First-principles data

Task: estimate the r2SCAN+U result for Ni₈Zn₇CaO₁₆ [R3̄m].
Answer: formation energy -1.50 eV/atom

Q: What does r2SCAN+rVV10 give for ordered Cu₂CdSn₀.₈₇₅Ge₀.₁₂₅Te₄ [I4̄2m]?
A: The density is 6.04 g/cm³, the energy above competing phases is 14 meV/atom and the cohesive energy is 3.11 eV/atom.

Q: What does RPBE give for the (130) surface of Hf3GaN [Cmcm]?
A: The adsorption energy of H by RPBE is -1.131 eV.

Task: estimate the r2SCAN result for AlF₃ [C2/m].
Answer: volume 11.8 Å³/atom
As measured, AlF3 (R-3c) has a volume of 10.90 Å³/atom (diffraction).